With perturbation theory (r2SCAN), we obtain for Mo2TeSe3 (space group P3m1) an electronic contribution to the dielectric constant as entered in AMSET of 13.8.

With HSE06 hybrid DFT, we obtain for Ba3BiN (space group P63/mmc) a calculated E_gap of 1.41 eV.

With HSE06+D3, we obtain for (CH3NH3)2ZnCl4 (space group Cmce, no. 64) a net spin moment of 0.00 μB per atom.

Calculations on zircon-type NbBO4 with HSE06 hybrid DFT yield a calculated E_gap of 4.24 eV.

Calculations on rutile GeO2 with r2SCAN, at 300 K with vibrations yield a r2SCAN volume at room temperature including vibrational effects of 9.40 Å³ per atom. As measured, GeO2 (P42/mnm) has a volume of 9.26 Å³/atom (diffraction).

Calculations on a (101)-oriented Tb4N3 surface (space group I4/mmm, no. 139) with r2SCAN meta-GGA yield a work function Φ of 2.50 eV.

With r2SCAN meta-GGA, we obtain for the (211) surface of Ag5Zn4 (space group I4/mmm) a surface energy σ of 0.98 J/m2.

With r2SCAN meta-GGA, we obtain for MnFeSi (space group P-3m1) a cell volume per atom of 11.9 Å³ per atom.